Q: What does LDA give for Nb5Cu3 (space group P4/mmm) (on the lattice of Zr5Cu3)?
A: The density of electronic states g(E) within roughly 0.2 eV on either side of the Fermi level is 1.426 states/eV per atom.

Q: What does PBEsol give for ScPbIO₆ (space group P312)?
A: The K0 is 93 GPa.

Task: estimate the PBEsol result for CaLa₂GeO₆ (space group R3̄).
Answer: K0 133 GPa

Task: estimate the optB86b-vdW result for Zr4MnCu (space group P4/mmm) (remark: doubtful: it includes the strain energy of another functional's geometry).
Answer: E_form -0.08 eV per atom

Task: estimate the EAM (force field) result for Fe₅Ni₆Al (space group Immm).
Answer: Hill shear modulus 46.31 GPa, Young's modulus E in the Hill approximation 122.9 GPa, νH 0.327, polycrystalline longitudinal sound velocity 4.801 km/s, transverse sound velocity vt of the polycrystalline aggregate 2.434 km/s and Debye temperature (elastic) 358.3 K

Q: What does r2SCAN give for Zr2W3TiC6 (space group P4mm) (on the lattice of Ta2W3TiC6)?
A: The density of electronic states g(E) within roughly 0.4 eV on either side of the Fermi level is 0.338 states/eV per atom.

Task: estimate the r²SCAN+rVV10 result for Si₆H₁₈F₂N₂Pd (space group C2/m).
Answer: conduction-band effective mass 1.32 m₀

Q: What does PBEsol give for Ba₄SbTe₂F (space group I4/mmm)?
A: The average volume per atom is 39.2 Å³ per atom.

Task: estimate the EAM (force field) result for Fe4Co6Pd5Pt (space group P-1).
Answer: min. optical phonon freq. at Γ (imag. as negative) 60.89 cm-1

Q: What does r²SCAN+rVV10 give for Pb₃CdSe₄ (space group Amm2)?
A: The average volume per atom is 27.5 Å³ per atom.

Q: What does PBEsol give for CSc₂ (space group P3̄m1)?
A: The average volume per atom is 17.6 Å³ per atom.

Task: estimate the r2SCAN result for Ru₂Ni₆Si₃Ge (space group Pm).
Answer: shortest Si–X distance (X in the first shell) 2.227 Å and maximum first-shell Si–neighbour separation r_max 2.564 Å

Task: estimate the r2SCAN result for Ta₇Ni (space group I4/mmm).
Answer: average volume per atom 17.1 Å³ per atom

Q: What does LDA give for Cu₇Au₂ (space group P3̄1m)?
A: The E_form is 0.03 eV per atom.

Q: What does OFR2 give for FeRhPtNi (space group Pmmm)?
A: The density of electronic states g(E) within roughly 0.2 eV on either side of the Fermi level is 0.672 states/eV per atom, the ⟨vF⟩ is 3.794 10⁵ m/s, the electron spin polarization in an energy window around EF is 3.46 % and the largest atomic spin magnetic moment is 3.128 μ_B.

Task: estimate the PBEsol result for VTi2Si3C6 (space group P3m1) (+2% uniaxial strain along [11-20]).
Answer: theoretical band gap 0.00 eV

Q: What does PBEsol give for In₄AlP₄Sb (space group Imm2)?
A: The Hill shear modulus is 30.00 GPa, the Young's modulus E in the Hill approximation is 77.84 GPa, the νH is 0.297, the Vickers hardness predicted by an empirical model is 4.531 GPa and the polycrystalline longitudinal sound velocity is 4.706 km/s.

Task: estimate the HSE06 result for MgZnSn (space group P63/mmc).
Answer: average volume per atom 20.9 Å³ per atom

Q: What does LDA give for Mg₄LaZn (space group Pmma)?
A: The density of electronic states g(E) within roughly 0.4 eV on either side of the Fermi level is 0.568 states/eV per atom.

Q: What does PBEsol give for Fe3Co4 (space group R3)?
A: The electron spin polarization in an energy window around EF is -34.40 % and the largest atomic spin magnetic moment is 2.490 μ_B.

Q: What does r2SCAN give for SrPdZnAsSb (space group P4/nmm)?
A: The calculated density is 6.792 g/cm³, the mean distance to the closest neighbouring atom is 2.789 Å, the lattice parameter along the a axis is 4.674 Å, the lattice parameter c is 10.21 Å and the mean Zn-site bond distance (CN = 5) is 2.602 Å.

Task: estimate the r2SCAN result for MgAgAlTe₃ (space group Cm).
Answer: average volume per atom 31.8 Å³ per atom

Task: estimate the r2SCAN result for Sc4RhAu2Ga (space group R-3m) (at 4.5 GPa).
Answer: lattice parameter along the a axis 4.674 Å, lattice parameter c 22.80 Å, calculated density 8.621 g/cm³, mean distance to the closest neighbouring atom 2.798 Å, shortest Au–X distance (X in the first shell) 2.794 Å and maximum first-shell Au–neighbour separation r_max 3.371 Å

Task: estimate the r²SCAN+D3(BJ) result for AuAlSe2 (space group R3m).
Answer: density of electronic states g(E) within roughly 0.2 eV on either side of the Fermi level 0.137 states/eV per atom

Q: What does r2SCAN give for HgO (space group F4̄3m)?
A: The E_form is -0.23 eV per atom.
As measured, HgO (montroydite, Pnma) has a formation enthalpy of -21.71 kcal/mol (red form).

Q: What does PBEsol give for HfPdCo (space group I4mm)?
A: The K0 is 171 GPa.

Q: What does mTASK give for C₆H₁₂N₂S₄ (space group P1̄) (external pressure of 2 GPa)?
A: The theoretical minimum vertical band gap is 0.965 eV.

Q: What does PBEsol give for Pb₆CdSnSe₈ (space group P2/m) (-0.5% strain applied along the [100] axis)?
A: The strain energy is 0.112 meV/atom and the uniaxial stress (tension positive) is -0.232 GPa.

Task: estimate the r2SCAN result for L12 Cu₃Au.
Answer: E_form -0.05 eV per atom
Experimentally, it has a formation enthalpy of -28.45 kJ/mol (quoted from Orr).

Q: What does SCAN+rVV10 give for CuPtNi₂Al₂ (space group Amm2) (+1.6% strain applied along the [001] axis)?
A: The density of electronic states g(E) within roughly 0.2 eV on either side of the Fermi level is 0.411 states/eV per atom.

Q: What does PBEsol give for Hf₂Ir₂CoNiAl₂ (space group P4̄m2) (+1% strain applied along the [100] axis)?
A: The average volume per atom is 14.6 Å³ per atom.

Task: estimate the PET-OMat-S (machine-learned potential) result for Hf2GaSi2 (space group Immm).
Answer: E_form -0.57 eV per atom